GGA-PBEsol run on titania(B) finished: electron effective mass = 2.04 m₀ [experiment: TiO2 (anatase, I41/amd): electron mass = 1 m_e (smallest effective mass, slightly oxygen-deficient)]
PET-OMat-S (machine-learned potential) run on HfNb₃O₈ (space group No. 12) finished: minimum optical phonon frequency ω_min at the Γ point (imaginary modes negative) = -182.4 cm⁻¹
MACE-MPA-0+D3(BJ) (machine-learned potential) run on ordered In₀.₅Ga₀.₅S (space group No. 187), (0001) plane strained biaxially by +4.5% finished: minimum optical phonon frequency ω_min at the Γ point (imaginary modes negative) = 25.08 cm⁻¹
GGA-PBEsol run on Mg2TiGeO6 (space group R3), +2.4% biaxial strain in the (0001) plane finished: electron effective mass = 1.28 m₀
MACE-MPA-0 (machine-learned potential) run on MgZnTe2 (space group P-4m2) finished: formation energy = -0.68 eV atom⁻¹
LDA run on θ-aluminum oxide finished: calculated bandgap = 4.56 eV [experiment: band gap = 7.4 eV (θ)]
RPBE run on Mg2Cd2S3Se (space group Cmmm), -2% biaxial strain in the (010) plane finished: calculated Eg^dir = 0.271 eV
PET-OMat-S (machine-learned potential) run on In2BiBr (space group Imm2) (remark: doubtful: it relaxed to a cell whose proportions differ from the given one's by over 8%) finished: incompressibility = 30 GPa
PET-OMat-S (machine-learned potential) run on dhcp Pd (space group P63/mmc), +2% biaxial strain in the (0001) plane finished: volume = 15.7 A^3/atom [experiment: unstrained Pd (Fm-3m): volume = 14.71 Å³/atom (diffraction)]
RPBE run on Hf₂LaNaS₆ (space group No. 38) (remark: doubtful: it includes the strain energy of another functional's geometry) finished: formation energy = -1.49 eV atom⁻¹
GGA-PBE run on CDP (CsH₂PO₄) (space group No. 11), (001) plane strained biaxially by +1.5%, remaining dimensions unchanged (remark: doubtful) finished: direction-averaged hole mass mh (harmonic mean) = 5.676 m₀
optB86b-vdW run on PbVO3 (space group P4mm), spins ferromagnetic finished: calculated bandgap = 0.00 eV
PBE+D3(BJ) run on AsB₄In₂N₅ (space group No. 156) (remark: doubtful: the k-mesh, or the interpolation on it, may be too coarse) finished: N(E) within ~0.4 eV of EF = 0.199 states/eV per atom
rigid-ion Morse (force field) run on ZnGe2O5 (space group Cmcm) finished: incompressibility = 191 GPa
GGA-PBE run on Hf₃NbO₈ (space group No. 38) finished: volume = 11.1 A^3/atom
GGA-PBE run on B₄Co₂FeNi (space group No. 6), at p = 16 GPa finished: maximum distance from Fe to its first-shell neighbors = 2.115 Å, dilatation ΔV/V = -4.887 %
r²SCAN run on ordered Cd₀.₇₅Zn₀.₂₅Se₀.₅Te₀.₅ (space group No. 8), [001] axis strained uniaxially by -1% finished: electron effective mass = 0.09 m₀
GGA-PBEsol run on dinickel germanide (Ni₂Ge) (space group No. 194), at p = 10 GPa finished: volume = 10.9 A^3/atom
GGA-PBE run on BaOSSr (space group No. 123) finished: GH = 33.82 GPa, Young's modulus E in the Hill approximation = 83.76 GPa, elastic stiffness constant C11 = 108.5 GPa, elastic stiffness constant C12 = 41.32 GPa, elastic stiffness constant C13 = 22.69 GPa
HSE06@PBE run on WO3 (space group P4/nmm) finished: calculated bandgap = 2.20 eV [experiment: WO3 (P21/c): band gap = 2.75 eV]
GGA-PBEsol run on Bi₂O₁₃Pb₄Sn₂ (space group No. 44) finished: volume = 15.1 A^3/atom
r²SCAN run on Co₂Ni₂Pd (space group No. 166) (remark: doubtful: it includes the strain energy of another functional's geometry) finished: formation energy = 0.09 eV atom⁻¹
LDA run on HfS₂Se₂W (space group No. 187) finished: N(E) within ~0.2 eV of EF = 0.215 states/eV per atom
PBE0@PBE run on ordered Ga₀.₅Al₀.₅P₀.₈₇₅As₀.₁₂₅ (space group No. 156), [0001] axis strained uniaxially by -0.5% finished: calculated bandgap = 2.56 eV
MACE-MPA-0 (machine-learned potential) run on Ba3LaPb2 (space group Immm) finished: GH = 11.52 GPa, Young's modulus E in the Hill approximation = 29.43 GPa
GW (G0W0@PBEsol) run on Ga2SeS (space group P-6m2), at 3 GPa finished: calculated Eg^dir = 2.151 eV
MACE-MPA-0 (machine-learned potential) run on MgZn4S4Se (space group R3m) finished: volume = 21.5 A^3/atom
GGA-PBE run on Bi₁₂Mn₄Nd (space group No. 204) (remark: 4f levels left out) finished: calculated gap between occupied and unoccupied bands at the sampled k-points (may overestimate the band gap, reported as 0 below 0.1 eV) = 0.00 eV
GGA-PBEsol run on PZO (PbZrO₃) (space group No. 221), at p = 5 GPa finished: incompressibility = 191 GPa [experiment: PbZrO3 (orthorhombic (I), Pbam) at ambient pressure: bulk modulus = 154 GPa (K0' fixed at 4, Birch-Murnaghan fit, X-ray diffraction)]
GGA-PBEsol run on Ga₂ScZr (space group No. 47) finished: formation energy = -0.59 eV atom⁻¹
TPSS run on AgInLa₂Sb₄ (space group No. 115), at p = 1.5 GPa finished: N(E) within ~0.2 eV of EF = 0.435 states/eV per atom
PW91 run on OsSbSe (space group No. 14), (001) plane strained biaxially by +2.4%, remaining dimensions unchanged (remark: doubtful) finished: direction-averaged hole mass mh (harmonic mean) = 1.150 m₀